As measured, Sr4V2O4(Se2O5)(SeO3)4 (Fdd2) has a band gap of 2.66 eV (powder, UV-vis diffuse reflectance). With PBE0, we obtain for orthorhombic Sr4V2O4(Se2O5)(SeO3)4 (No. 43) a theoretical least direct gap of 5.01 eV.
Calculations on monoclinic Rb2Zn3(SeO3)4 (No. 14) (on the r2SCAN structure) with HSE06 with spin-orbit coupling yield a theoretical least direct gap of 5.66 eV.
In experiments on MgMoO4 (C2/m), the optical gap is 4.97 eV (the energy at which the edge's Urbach tails converge, from 100 to 500 K, by optical absorption, on a single crystal). With BLYP, we obtain for beta-MgMoO4 (No. 12) a theoretical least direct gap of 3.63 eV.
When Sc2O3 (Ia-3) is measured, the band gap is 5.7 eV. Calculations on cubic Sc2O3 (No. 206) (on the r2SCAN structure) with G0W0@r2SCAN yield a theoretical least direct gap of 6.50 eV.
With vdW-DF3-opt2, we obtain for BaMnF4 (Cmc21) a theoretical least direct gap of 2.54 eV.
With G0W0@HSE06, we obtain for cubic vacancy-ordered double perovskite Rb2TeI6 (on the r2SCAN+rVV10 structure) a theoretical least direct gap of 2.86 eV.
Calculations on CsCl-type CsAu (on the r2SCAN structure) with HSE06 with spin-orbit coupling yield a theoretical least direct gap of 1.45 eV.
With r2SCAN+D4, we obtain for monoclinic ZnWO4 a theoretical least direct gap of 3.34 eV.
With HSE06, corrected for spin-orbit coupling, we obtain for rock-salt BaTe (Fm-3m) a theoretical least direct gap of 2.44 eV.
As measured, Li(H2SeO3)(HSeO3) (Pc) has an optical gap of 4.9 eV (single crystal, 293 K, optical absorption edge). Calculations on Li(H2SeO3)(HSeO3) (Pc) with PBE0 yield a theoretical least direct gap of 6.82 eV.
With PBE0, we obtain for rhombohedral AsI3 (No. 148) (on the r2SCAN+rVV10 structure) a theoretical least direct gap of 3.54 eV.
Measurements on Ba5Nb4O15 (P-3m1) find a smallest direct gap of 3.9 eV (powder, diffuse reflectance). With BEEF-vdW, we obtain for hexagonal perovskite Ba5Nb4O15 a theoretical least direct gap of 2.80 eV.